First-principles data

- BaNCSCl in No. 11, +1.5% uniaxial strain along [010]: PBEsol volume 22.2 Å³/atom [experiment: unstrained BaNCSCl (P21/m): volume 23.32 Å³/atom (diffraction)]
- ordered In0.5Ga1.5O3 in No. 8, +1.5% biaxial strain in the (001) plane: GFN1-xTB (tight binding) volume 12.1 Å³/atom
- SnCSi6 in No. 111, +0.75% uniaxial strain along [001]: SevenNet-l3i5 (machine-learned potential) volume 19.1 Å³/atom
- CdHgSe2 in R3m: r²SCAN+rVV10 volume 28.9 Å³/atom